How well do first-principles methods describe Zn(OH)2 (P-3m1)?

Density. Calculations give 4.03 g/cm³ with rev-vdW-DF2, 4.046 g/cm³ with PBE+D3(BJ), 4.172 g/cm³ with r2SCAN+D3(BJ), 4.18 g/cm³ with r2SCAN+rVV10, 4.08 g/cm³ with r2SCAN meta-GGA and 4.15 g/cm³ with r2SCAN+D4. In the lab it is 4 g/cm³ (CdI2 type (C6), high-pressure form, powder, synthesised above 120 kbar at 400 C).

Lattice constant a. Calculations give 3.219 Å with PBE+D3(BJ) and 3.175 Å with r2SCAN+D3(BJ). Experiment gives 3.19 Å (brucite type) and 3.194 Å (β (high pressure form), CdI2 type).

Lattice constant c. Calculations give 4.546 Å with PBE+D3(BJ) and 4.507 Å with r2SCAN+D3(BJ). Measurements give 4.714 Å (powder, X-ray diffraction).